Computed values

At the SCC-DFTB (tight binding) level, silicon-II shows an atomic volume of 17 A^3/atom. In experiments on Si (Fd-3m), the volume is 20.02 Å³/atom (298 K, diffraction).

According to PW91, Li (lithium) in Fm-3m has a D(E) averaged from about 0.4 eV below to about 0.4 eV above E_F of 0.476 states/eV per atom, a free-carrier plasma energy averaged over all directions of 6.646 eV and an orientation-averaged ρλ product of 9.402 10⁻¹⁶ Ω m². In the lab, Li (Im-3m) shows a plasma energy of 6.4 eV (by fitting optical data).